We ran r²SCAN on CoTiNi2Ge4 (space group Pm) ((100) in-plane biaxial strain of +1%) and found that its density of states within about 0.2 eV of the Fermi level is 0.465 states/eV per atom.
We ran GGA-PBE on Cu5Ge2 (space group R-3m) ((0001) in-plane biaxial strain of -1.2%) and found that its strain normal to the (0001) plane is 0.854 %.
We ran SCAN on CsCl-type AuMg (+3.6% uniaxial strain parallel to [001]) and found that its lowest optical phonon at the zone centre (negative if imaginary) is 205.6 cm⁻¹.
When GaAlAs2 (space group P3m1) is calculated with GGA-PBEsol, the lowest optical phonon at the zone centre (negative if imaginary) is 60.11 cm⁻¹.
We ran GGA-PBEsol on Mn2Ni4ZnGe (space group C2/m) (uniaxial [001] strain of +2.4%, laterally clamped) and found that its net magnetic moment is 1.01 μB per atom.
When BaPtF6 (space group R-3) is calculated with GGA-PBE, the formation energy is -2.38 eV per atom.
When SnSiO4 (space group P-42_1m) is calculated with GGA-PBEsol (remark: doubtful: it includes the strain energy of another functional's geometry), the formation energy is -2.14 eV per atom.
We ran GGA-PBEsol on Ni3Sn2Sb2 (space group Cm) ((001) in-plane biaxial strain of +3%) and found that its lattice constant a is 12.48 Å, its lattice constant b is 4.152 Å, its lattice constant c is 5.127 Å, its density is 8.486 g/cm³, its mean distance to the nearest neighbour is 2.592 Å and its shortest distance from Ni to its first shell of neighbours is 2.552 Å.
We ran GGA-PBE on LaIn2Sn (space group P4/mmm) (+0.5% biaxial strain in the (110) plane) and found that its lattice constant a is 4.735 Å, its lattice constant c is 4.966 Å, its density is 7.268 g/cm³, its mean distance to the nearest neighbour is 3.333 Å, its shortest distance from La to its first shell of neighbours is 3.333 Å and its longest distance from La to its first shell of neighbours is 3.431 Å.
We ran DFT-LDA on Sc2CdS4 (space group Fd-3m) and found that its mean electron effective mass is 0.23 electron masses.
We ran GGA-PBE on CsAlSiO4 (space group P6_3) (remark: doubtful) and found that its hole mass (harmonic mean over directions) is 1.728 m_e.
When HfFe6Ge6-type LuMn6Sn6 ((0001) in-plane biaxial strain of +2%) is calculated with DFT-LDA, the volume is 16.8 Å³ per atom.
When Fe2PtNi (space group Pmmm) ((010) in-plane biaxial strain of +3%) is calculated with DFT-LDA, the net magnetic moment is 1.64 μB per atom.
We ran SCAN on Cs2SbNbO6 (space group P4/mmm) (remark: doubtful: it includes the strain energy of another functional's geometry) and found that its formation energy is -2.00 eV per atom.
When NaNiO2 (space group P2_1/c) is calculated with GGA-PBEsol, the volume is 9.8 Å³ per atom. In the lab, NaNiO2 (C2/m) shows a volume of 9.98 Å³/atom (diffraction).
When TiNi2Cu (space group Fm-3m) is calculated with GGA-PBEsol, the density is 8.083 g/cm³, the mean distance to the nearest neighbour is 2.481 Å, the lattice constant a is 5.729 Å and the mean distance from the Cu site to its 8 nearest neighbours is 2.481 Å.
When Ga4PAs2Sb (space group Cm) is calculated with PET-OMat-S (machine-learned potential), the shear modulus (Hill average) is 36.80 GPa and the Young's modulus (Hill average) is 90.93 GPa.
When WTa5Cr2N8 (space group C2/m) (spin polarisation off) is calculated with GGA-PBE (remark: doubtful: it includes the strain energy of another functional's geometry), the energy relative to the ferromagnetic start is 19.75 meV per Cr atom.
We ran GGA-PBE on alpha-GaPO4 (space group P3121) (+2.4% biaxial strain in the (0001) plane) and found that its volume is 14.1 Å³ per atom. Measurements on unstrained GaPO4 (P3121) find a volume of 12.60 Å³/atom (173 K, diffraction).
We ran GGA-PBE on AuAlAsCl (space group R3m) (remark: without LO-TO splitting) and found that its highest zone-center phonon frequency is 373 cm⁻¹.
When Cs2SnBr3I3 (space group Fmm2) (+3% shear strain between [001] and [010]) is calculated with PET-OMat-S (machine-learned potential), the energy relative to the unstrained cell is 0.561 meV/atom and the shear stress is 0.132 GPa.
We ran DFT-LDA on YSc2B3N6 (space group C2) (remark: doubtful: it includes the strain energy of another functional's geometry) and found that its formation energy is -1.32 eV per atom.
When BaPbZr2O6 (space group Pmm2) ((001) in-plane biaxial strain of +2%) is calculated with GGA-PBE, the computed smallest direct gap is 3.336 eV.
We ran PBE+U on Zn4Co6O13 (space group Fmm2) and found that its largest spin moment on one atom is 2.940 μB.
When HgZnTe2 (space group P-4m2) (-0.75% uniaxial strain parallel to [110]) is calculated with GGA-PBEsol, the lowest optical phonon at the zone centre (negative if imaginary) is 31.12 cm⁻¹.
We ran GGA-PBEsol on Pb6S5Te (space group P3m1) and found that its formation energy is -0.38 eV per atom.
When In2Al3P2As3 (space group R3m) (at 2 GPa) is calculated with r²SCAN, the lowest optical phonon at the zone centre (negative if imaginary) is 40.80 cm⁻¹.
We ran MS2 on SrRuS3 (space group Pm-3m) and found that its net magnetic moment is 0.49 μB per atom.
We ran rev-vdW-DF2 on Ge4SSe3 (space group Pm) ((001) in-plane biaxial strain of +3.6%) and found that its volume is 24.1 Å³ per atom.
We ran GGA-PBEsol on Nb2Mo4IrPt (space group Pm) (remark: doubtful: it includes the strain energy of another functional's geometry) and found that its formation energy is -0.22 eV per atom.
We ran GGA-PBEsol on InAlP2 (space group P3m1) ((11-20) in-plane biaxial strain of +1%) and found that its energy relative to the unstrained cell is 2.054 meV/atom and its mean in-plane stress, positive in tension is 1.459 GPa.
When HgZn5S3Se3 (space group P3m1) is calculated with GGA-PBE, the hole mass (harmonic mean over directions) is 0.304 m_e.